Computed values

Ta2Ge3 [C2/m] by DFT (r2SCAN) => lattice parameter a 9.274 Å, cell length b 3.625 Å, length of lattice vector c 6.537 Å, crystal density 11.68 g/cc, mean nearest-neighbour distance 2.658 Å, β (conventional cell) 131.4 degrees
monoclinic SbGa3Se4Te2 [Cm], uniaxially strained by +0.8% along [100] by DFT (r2SCAN) => lattice parameter a 13.59 Å, cell length b 3.983 Å, length of lattice vector c 12.96 Å, crystal density 4.985 g/cc, mean nearest-neighbour distance 2.464 Å, minimum first-shell distance around Ga 2.380 Å
rhombohedral Ga2In5As2Sb5 [R3m], at 1 gigapascals by DFT (r2SCAN) => lattice parameter a 4.433 Å, length of lattice vector c 76.21 Å, crystal density 5.655 g/cc, mean nearest-neighbour distance 2.667 Å, minimum first-shell distance around In 2.628 Å, distance from In to its farthest first-shell neighbor 2.830 Å
TiNBr [R-3m], -0.75% biaxial strain in the (0001) plane by r2SCAN+D3(BJ) => lattice parameter a 3.406 Å, length of lattice vector c 28.49 Å, crystal density 4.937 g/cc, mean nearest-neighbour distance 2.250 Å, minimum first-shell distance around Br 2.742 Å, distance from Br to its farthest first-shell neighbor 3.024 Å
monoclinic ordered MoTe1.75Se0.25 [Cm], ε_biax = -3.6% in the (100) plane by r2SCAN+rVV10 => lattice parameter a 29.38 Å, cell length b 3.389 Å, length of lattice vector c 5.868 Å, crystal density 7.866 g/cc, mean nearest-neighbour distance 2.655 Å, minimum first-shell distance around Te 2.696 Å
orthorhombic TiSiO4 [Pmmm], ε_biax = -2% in the (001) plane by DFT (PBEsol) => lattice parameter a 2.741 Å, cell length b 6.135 Å, length of lattice vector c 6.335 Å, crystal density 4.362 g/cc, mean nearest-neighbour distance 1.812 Å, minimum first-shell distance around Ti 1.864 Å
trigonal W3NbS3Se5 [P3m1], at 1 gigapascals by r2SCAN+D3(BJ) => lattice parameter a 3.273 Å, length of lattice vector c 25.14 Å, crystal density 8.083 g/cc, mean nearest-neighbour distance 2.491 Å, minimum first-shell distance around W 2.419 Å, distance from W to its farthest first-shell neighbor 2.531 Å
hexagonal Sn2InAu9 [P-6m2], ε_biax = +3% in the (0001) plane by DFT (r2SCAN) => lattice parameter a 3.700 Å, crystal density 13.92 g/cc, mean nearest-neighbour distance 2.776 Å, minimum first-shell distance around Sn 2.796 Å, distance from Sn to its farthest first-shell neighbor 2.800 Å, lattice strain perpendicular to the (0001) planes -4.187 %
monoclinic Al2GaIn5N2P6 [Cm], uniaxially strained by +2% along [001] by DFT (r2SCAN) => lattice parameter a 25.57 Å, cell length b 3.868 Å, length of lattice vector c 6.899 Å, crystal density 4.460 g/cc, mean nearest-neighbour distance 2.296 Å, minimum first-shell distance around In 2.168 Å
trigonal AlGa5As4Sb2 [P3m1], ε_biax = -1.2% in the (0001) plane by DFT (r2SCAN) => lattice parameter a 4.058 Å, length of lattice vector c 20.44 Å, crystal density 5.233 g/cc, mean nearest-neighbour distance 2.481 Å, minimum first-shell distance around Al 2.471 Å, distance from Al to its farthest first-shell neighbor 2.672 Å
beta-TaNO [P21/c], at 15 gigapascals by hybrid DFT (HSE06) => lattice parameter a 4.873 Å, cell length b 4.973 Å, length of lattice vector c 5.082 Å, crystal density 11.53 g/cc, mean nearest-neighbour distance 1.997 Å, minimum first-shell distance around Ta 1.985 Å; vs measured: TaNO (baddeleyite (monoclinic), P21/c): a = 4.967, b = 5.035, c = 5.183 Å (300 K, powder XRD, on the paper's own axes)
rhombohedral Se [R-3m] by r2SCAN+D3(BJ) (remark: doubtful) => lattice parameter a 5.135 Å